First-principles data

Task: estimate the LDA result for HfTiO4 (Pc) (remark: doubtful: it includes the strain energy of another functional's geometry).
Answer: formation energy -3.76 eV/atom
In the lab, HfTiO4 (orthorhombic alpha-PbO2 type, disordered, Pbcn) shows a formation enthalpy of -2034 kJ/mol, or -3.513 eV/atom (powder, 298 K, oxide-melt solution calorimetry with tabulated oxide enthalpies).

Task: estimate the revTPSS result for the point defect V(Ge)⁰ in rhombohedral ordered MgSn₀.₅Ge₀.₅O₃ (No. 146) (40-atom cell).
Answer: net spin moment of the cell 4 μB and largest spin moment on one atom 0.512 μB

Task: estimate the PBEsol result for hexagonal Mo₃Ta₂C₅ (No. 187).
Answer: density of states within about 0.4 eV of the Fermi level 0.417 states/eV per atom

Q: What does PBE give for the (101̄0) face of hexagonal Cu₅W (No. 182) (11.6 Å film)?
A: The density of states within about 0.2 eV of the Fermi level is 0.783 states/eV per atom.

Task: estimate the r2SCAN result for orthorhombic ordered CuAl₀.₅In₀.₅F₄ (No. 71).
Answer: largest spin moment on one atom 0.048 μB

Task: estimate the PBE result for Cs6O2ICl (P-6m2).
Answer: volume 41.5 Å³/atom

Task: estimate the PBE result for the point defect V(Ga)⁰ (next to 1 Ga, 2 S and 1 Se) in a sheet of ordered GaSe₀.₅S₀.₅ (36-atom cell).
Answer: net spin moment of the cell 1 μB and largest spin moment on one atom 0.133 μB

Task: estimate the r2SCAN result for the point defect Oᵢ⁰ in trigonal TiHf₂C₃ (No. 164) (24-atom cell).
Answer: density of states within about 0.4 eV of the Fermi level 0.135 states/eV per atom

Q: What does PBEsol give for the (0001) surface of In2S3 (R-3c) (11.7 Å film)?
A: The surface energy is 0.20 J/m2.

Task: estimate the PBEsol result for the (0001) face of β-Ge₃N₄ (4.6 Å film).
Answer: distance between the film's outermost nuclei 3.846 Å

Task: estimate the optB88-vdW result for Ga substituting for Pt (site 5 of 5) in Pt10In2AsP (Pmmm) (5% Ga).
Answer: density of states within about 0.4 eV of the Fermi level 0.302 states/eV per atom

Task: estimate the PBE result for the point defect V(Zn)⁰ in cubic ZnKF₃ (35-atom cell).
Answer: net spin moment of the cell 1.99 μB and largest spin moment on one atom 0.108 μB

Q: What does r2SCAN give for triclinic NbTaY₃La₃O₁₄ (No. 1)?
A: The hole mass (harmonic mean over directions) is 1.992 m_e and the energy of mixing from La3Y3Ta2O14 and La3Y3Nb2O14 in the Pm structure is 0.033 meV/atom.

Q: What does PBEsol give for a (111)-cut slab of NiSi₂ (about 9 Å thick, with Mo for the outermost Si)?
A: The mean distance to the nearest neighbour is 2.312 Å, the height between the outermost atoms is 7.960 Å and the distance from a replaced site to the nearest atom of the rest of the film is 2.397 Å.

Task: estimate the r2SCAN result for Ge substituting for Al (site 1 of 4) in Mo3Al8 (C2/m) (1 in 24).
Answer: substitution energy 0.86 eV

Task: estimate the revPBE result for the point defect Cuᵢ⁰ in alpha-cristobalite SiO₂ (No. 92) (24-atom cell).
Answer: net spin moment of the cell 0.969 μB and largest spin moment on one atom 0.480 μB